Computed values

According to DFT-HSE06, zinc hexafluorogermanate (ZnGeF<sub>6</sub>) (R-3) has a calculated band gap of 7.3 eV.
At the DFT-HSE06 level, GaSnBr3 (R-3) shows a calculated band gap of 2.4 eV.
At the DFT-HSE06 level, ordered Cs<sub>0.5</sub>Na<sub>0.5</sub>BeCl<sub>3</sub> (P1) shows a calculated band gap of 7.2 eV.
At the DFT-HSE06 level, TlBiF<sub>6</sub> (thallium bismuth fluoride) (R-3) shows a calculated band gap of 2.9 eV.
According to DFT-r2SCAN, Ba<sub>2</sub>SrTeO<sub>6</sub> (C2/m) has a calculated band gap of 4.2 eV.
According to DFT-HSE06, CaSnSiS<sub>4</sub> (Pnma) has a calculated band gap of 2.5 eV.
At the DFT-HSE06 level, CaZn<sub>2</sub>P<sub>2</sub> (calcium zinc phosphide) (P-3m1) shows a calculated band gap of 1.5 eV.
As measured, Ni3Sn (P63/mmc) has a band gap of 0 eV (metallic, no gap). According to DFT-PBE, L12 Ni<sub>3</sub>Sn has a calculated band gap of 0.0 eV.
At the DFT-r2SCAN level, ThWB<sub>4</sub> (thorium tungsten boride) (Cmmm) shows a calculated band gap of 0.0 eV.
At the r2SCAN+rVV10 level, Ba<sub>2</sub>P (barium phosphide) (R-3m) shows a calculated band gap of 0.0 eV.
At the GW (G0W0@r2SCAN) level, KB<sub>4</sub>N<sub>4</sub>Cl (P3m1) shows a calculated band gap of 6.4 eV.
In the lab, NaSnP (P63mc) shows a band gap of 0.95 eV (powder, diffuse reflectance). According to DFT-HSE06, NaSnP (sodium tin phosphide) (P6<sub>3</sub>mc) has a calculated band gap of 1.1 eV.